Task: estimate the r2SCAN+U+rVV10 shifted to the HSE06 gap result for K2LiMoCl6 (R-3m).
Answer: refractive index perpendicular to the c axis at 589 nm 1.85 and refractive index n_c at 589 nm 1.86

Task: estimate the r2SCAN+rVV10 shifted to the HSE06 gap result for RbLi2(NH2)3 (Cmcm).
Answer: refractive index for 589 nm light polarised parallel to the a-axis 1.62, refractive index n along [010] at λ = 589 nm 1.62 and refractive index n_c at 589 nm 1.71

Q: What does r2SCAN shifted to the HSE06 gap give for EuBe2(BO3)2 (Fddd)?
A: The refractive index for 589 nm light polarised parallel to the a-axis is 1.65, the refractive index n along [010] at λ = 589 nm is 1.69 and the refractive index n_c at 589 nm is 1.70.

Q: What does r2SCAN+rVV10 shifted to the HSE06 gap give for beta-gallium(II) sulfide (P63/mmc)?
A: The refractive index perpendicular to the c axis at 589 nm is 2.63 and the refractive index n_c at 589 nm is 2.60.
When GaS (P63/mmc) is measured, the refractive index is 2.79 (beta, hexagonal layered, single crystal, at 570 nm, in the basal plane, 300 K, optical transmission and reflection) and the refractive index is 2.715 (at 633 nm).

Task: estimate the r2SCAN+rVV10 shifted to the HSE06 gap result for C4H12N2O13Sr2 (P-1).
Answer: refractive index at 589 nm in a direction 24° from the a axis 1.54, refractive index at 589 nm nearly normal to the ac plane 1.57 and refractive index at 26° from [001] at a wavelength of 589 nm 1.59

Q: What does r2SCAN shifted to the HSE06 gap give for SnTc(PO4)2 (C2/m)?
A: The refractive index at 589 nm in a direction 23° from the a axis is 1.99, the n (λ = 589 nm, E at 23° to b) is 2.00 and the refractive index n_c at 589 nm is 2.14.

Q: What does r2SCAN+U shifted to the HSE06 gap give for BaLuCuFeO5 (P4mm)?
A: The refractive index perpendicular to the c axis at 589 nm is 2.42 and the refractive index n_c at 589 nm is 2.07.

Task: estimate the r2SCAN shifted to the HSE06 gap result for K2Se2O5 (P1).
Answer: refractive index at 589 nm in a direction 22° from the a axis 1.57, n (λ = 589 nm, E at 34° to b) 1.70 and refractive index at 51° from [001] at a wavelength of 589 nm 1.74

Q: What does r2SCAN shifted to the HSE06 gap give for Ba2CaAg2CuF14 (C2/c)?
A: The refractive index at 38° from [001] at a wavelength of 589 nm is 1.83, the n (λ = 589 nm, E at 25° to b) is 2.01 and the refractive index at 589 nm in a direction 36° from the a axis is 1.97.

Task: estimate the r2SCAN shifted to the HSE06 gap result for SrLaON (R3m).
Answer: refractive index perpendicular to the c axis at 589 nm 2.43 and refractive index n_c at 589 nm 2.30

Q: What does r2SCAN+rVV10 shifted to the HSE06 gap give for Zn2TeSe (P-4m2)?
A: The refractive index perpendicular to the c axis at 589 nm is 2.88 and the refractive index n_c at 589 nm is 2.94.

Q: What does r2SCAN+rVV10 shifted to the HSE06 gap give for cerium indium selenide (CeInSe2) (R-3m)?
A: The refractive index perpendicular to the c axis at 589 nm is 3.03 and the refractive index n_c at 589 nm is 3.11.

Task: estimate the r2SCAN+U+rVV10 shifted to the HSE06 gap result for silver manganese chloride (Ag2MnCl6) (R-3).
Answer: refractive index perpendicular to the c axis at 589 nm 3.07 and refractive index n_c at 589 nm 3.15

Task: estimate the r2SCAN+rVV10 shifted to the HSE06 gap result for lithium thallium tantalum sulfide (LiTl2TaS4) (C2).
Answer: refractive index n along [010] at λ = 589 nm 2.72, refractive index at 12° from [001] at a wavelength of 589 nm 2.75 and refractive index at 589 nm in a direction 53° from the a axis 2.77

Q: What does r2SCAN shifted to the HSE06 gap+SOC give for Ba2BiInTe5 (Cmc21)?
A: The refractive index for 589 nm light polarised parallel to the a-axis is 3.60, the refractive index n along [010] at λ = 589 nm is 3.63 and the refractive index n_c at 589 nm is 3.84.

Q: What does r2SCAN shifted to the HSE06 gap give for lanthanum indium tungsten oxide (LaInWO6) (P-31c)?
A: The refractive index perpendicular to the c axis at 589 nm is 2.18 and the refractive index n_c at 589 nm is 2.10.

Task: estimate the r2SCAN shifted to the HSE06 gap result for sodium strontium fluoride (Na4SrF6) (R-3c).
Answer: refractive index perpendicular to the c axis at 589 nm 1.31 and refractive index n_c at 589 nm 1.32

Task: estimate the r2SCAN+rVV10 shifted to the HSE06 gap result for C16H8Ag2F6N2O4 (C2/c).
Answer: refractive index at 30° from [001] at a wavelength of 589 nm 1.71, refractive index at 589 nm in a direction 11° from the a axis 2.07 and refractive index n along [010] at λ = 589 nm 2.17

Task: estimate the r2SCAN+rVV10 shifted to the HSE06 gap result for rubidium sodium thallium chloride (RbNaTl2Cl4) (P2/m).
Answer: refractive index at 589 nm in a direction 7° from the a axis 1.87, refractive index n along [010] at λ = 589 nm 1.87 and refractive index at 589 nm nearly normal to the ab plane 1.89

Q: What does r2SCAN+U shifted to the HSE06 gap give for strontium chromium fluoride (SrCrF5) (P212121)?
A: The refractive index for 589 nm light polarised parallel to the a-axis is 1.53, the refractive index n along [010] at λ = 589 nm is 1.53 and the refractive index n_c at 589 nm is 1.54.

Q: What does r2SCAN+U shifted to the HSE06 gap give for yttrium manganese fluoride (YMnF5) (C2/c)?
A: The refractive index n_c at 589 nm is 1.46, the refractive index n along [010] at λ = 589 nm is 1.46 and the refractive index along a* (λ = 589 nm) is 1.47.

Q: What does r2SCAN+rVV10 shifted to the HSE06 gap give for C12H24Cl2CuMn2N4O8 (P-1)?
A: The refractive index at 589 nm in a direction 10° from the a axis is 1.57, the n (λ = 589 nm, E at 27° to b) is 1.59 and the refractive index at 48° from [001] at a wavelength of 589 nm is 1.68.

Q: What does r2SCAN+rVV10 shifted to the HSE06 gap give for RbCa2NpBr8 (P2/m)?
A: The refractive index at 19° from [001] at a wavelength of 589 nm is 1.73, the refractive index n along [010] at λ = 589 nm is 1.75 and the refractive index at 589 nm in a direction 19° from the a axis is 1.77.

Task: estimate the r2SCAN+rVV10 shifted to the HSE06 gap result for Cs2RbSb2Br9 (P-3m1).
Answer: refractive index perpendicular to the c axis at 589 nm 2.44 and refractive index n_c at 589 nm 2.46